Simulation summary

Q: What does PET-OMAD-S (machine-learned potential) give for Al₂Hg₂Li (P4/nmm)?
A: The lowest ω_opt(Γ) (< 0 if imaginary) is 19.60 1/cm.

Task: estimate the DFT-LDA result for L12 Ag3Au (Pm-3m).
Answer: formation energy -0.05 eV/atom

Q: What does PBE+D3(BJ) give for Ge2S3Se (P3m1)?
A: The formation energy is -0.30 eV/atom.

Q: What does DFT-LDA give for HfZrN₂ (P4/mmm)?
A: The Debye temperature from elastic constants is 588.9 K.

Q: What does PBE+D3 give for GaAl2PAs2 (I-4m2)?
A: The mh* (harmonic average over directions) is 0.216 m_e.

Q: What does revPBE give for Zn₂Ag₂Sr (I4/mmm) (remark: doubtful: it relaxed to a cell whose proportions differ from the given one's by over 8%)?
A: The electronic density of states near the Fermi level (within about 0.2 eV) is 0.468 states/eV per atom.

Q: What does DFT (PBEsol) give for Ni₂CoSi₆ (P3̄m1) (under biaxial strain of -1.5% in the (0001) plane)?
A: The out-of-plane strain ε⊥ for the (0001) orientation is 0.904 %.

Task: estimate the PBE+D3(BJ) result for CuO₄I (I4̄2m) (with the lattice vectors of AgO₄I) (remark: doubtful).
Answer: average nearest-neighbor distance 1.916 Å and average nearest-neighbor distance at the 4-coordinate Cu site 2.021 Å

Task: estimate the PW91 result for R8 germanium (R3̄).
Answer: atomic volume 21.8 Å³ per atom
Experimentally, Ge (Fd-3m) has a volume of 22.64 Å³/atom (298 K, diffraction).

Task: estimate the hybrid DFT (HSE06) result for PbCdSSe (R3m).
Answer: theoretical bandgap energy 1.01 eV

Q: What does SevenNet-l3i5 (machine-learned potential) give for Cu₂AgSb (R3̄m) (at 4.5 GPa)?
A: The atomic volume is 16.3 Å³ per atom.

Q: What does hybrid DFT (HSE06) give for an atomically thin sheet of PtSn₂VS₈?
A: The highest spin magnetic moment among all atomic sites is 1.060 μB.

Task: estimate the LAK result for Fe₄NbZr (F4̄3m).
Answer: electronic density of states near the Fermi level (within about 0.2 eV) 0.785 states/eV per atom, degree of spin polarisation around EF 29.53 % and highest spin magnetic moment among all atomic sites 2.582 μB

Task: estimate the DFT (r2SCAN) result for ZnNi₂Ge (Fm3̄m).
Answer: electronic density of states near the Fermi level (within about 0.2 eV) 0.452 states/eV per atom, Fermi velocity averaged over the Fermi surface 6.742 10⁵ m/s, isotropic shear modulus μ (Hill approximation) 41.17 GPa, Young's modulus (Voigt–Reuss–Hill average) 114.6 GPa, stiffness matrix element C11 193.2 GPa and stiffness matrix element C12 167.3 GPa

Q: What does DFT (r2SCAN) give for AlSb (F-43m)?
A: The atomic volume is 29.6 Å³ per atom.
Measurements on AlSb (F-43m) find a volume of 28.86 Å³/atom (diffraction).

Task: estimate the DFT (PBE) result for TiZrBa₂O₆ (P4mm) (under biaxial strain of +2% in the (001) plane).
Answer: atomic volume 14.7 Å³ per atom

Q: What does rev-vdW-DF2 give for BN (boron nitride) (P6̄m2) (+3% [112̄0] uniaxial strain, lateral dimensions fixed)?
A: The E_strain is 20.69 meV per atom and the uniaxial normal stress (compression negative) is 24.60 GPa.

Q: What does PET-MAD-S 1.6 (machine-learned potential) give for Mo₅TaN₆ (C2/m) (ε_[010] = -2.4%, uniaxial)?
A: The E_strain is 6.251 meV per atom and the uniaxial normal stress (compression negative) is -8.341 GPa.

Task: estimate the DFT (PBEsol) result for LaCuOS (lanthanum copper oxysulfide) (P4/nmm).
Answer: formation energy -2.12 eV/atom

Q: What does RPBE give for PdS₂ (palladium disulfide) (Pa3̄) (with the lattice vectors of PdSe₂)?
A: The electronic density of states near the Fermi level (within about 0.4 eV) is 0.626 states/eV per atom.

Task: estimate the DFT (PBEsol) result for GaInN₂ (P3m1) (+2% (0001) biaxial strain, out-of-plane dimension fixed).
Answer: lowest ω_opt(Γ) (< 0 if imaginary) 108.8 1/cm

Task: estimate the DFT (r2SCAN) result for CdIr₄ (R3̄m) (+1.5% (0001) biaxial strain, out-of-plane dimension fixed).
Answer: average nearest-neighbor distance 2.726 Å, minimum first-shell distance around Cd 2.806 Å and largest Cd–ligand distance in the first coordination shell 2.925 Å

Task: estimate the PBE0@PBE result for NbSnCaKO₆ (F4̄3m).
Answer: theoretical smallest valence-to-conduction band gap at the same k-point 6.245 eV

Task: estimate the DFT-LDA result for CrCdSe₂ (R3m).
Answer: atomic volume 25.0 Å³ per atom